Calculated properties

hybrid DFT (HSE06) predicts that FeBiBa2S5 (Pnma, No. 62) has a computed E_g^dir of 2.25 eV and a computed band gap including spin-orbit coupling of 2.10 eV. As measured, it has a band gap of 1.28 eV (orthorhombic Pnma, powder, UV-vis-NIR absorption).
hybrid DFT (HSE06) predicts that ZnNiSnO9P2 (Pnma, No. 62) has a computed E_g^dir of 4.30 eV and a computed band gap including spin-orbit coupling of 4.30 eV.
hybrid DFT (HSE06) predicts that MnCaB2O5 (P21/c, No. 14) has a computed E_g^dir of 4.94 eV.
hybrid DFT (HSE06) gives CoK6F8 (R-3m, No. 166) a computed E_g^dir of 4.67 eV.
hybrid DFT (HSE06) predicts that ordered Na1.5Li0.5SnO3 (C2/m, No. 12) has a computed E_g^dir of 4.67 eV, a computed band gap including spin-orbit coupling of 4.49 eV and a computed lowest direct energy gap with spin–orbit effects of 4.67 eV.
hybrid DFT (HSE06) gives Cd2BiLuO6 (R-3, No. 148) a computed E_g^dir of 2.52 eV, a computed band gap including spin-orbit coupling of 2.53 eV and a computed lowest direct energy gap with spin–orbit effects of 2.53 eV.
hybrid DFT (HSE06) gives Rb6Mn3Br14 (P3) a computed E_g^dir of 0.66 eV.
hybrid DFT (HSE06) gives CrO5P (P-1, No. 2) a computed E_g^dir of 1.93 eV.
hybrid DFT (HSE06) predicts that EuCaRb2Sb2 (P-4m2, No. 115) has a computed E_g^dir of 1.98 eV.
hybrid DFT (HSE06) predicts that K3Sc2NpS6 (C2/m) has a computed E_g^dir of 1.86 eV.
hybrid DFT (HSE06) gives YHCl2 (P63/mmc, No. 194) a computed E_g^dir of 5.36 eV and a computed band gap including spin-orbit coupling of 5.34 eV.
hybrid DFT (HSE06) gives ScAg3Cl6 (R-3, No. 148) a computed E_g^dir of 4.34 eV and a computed band gap including spin-orbit coupling of 4.24 eV.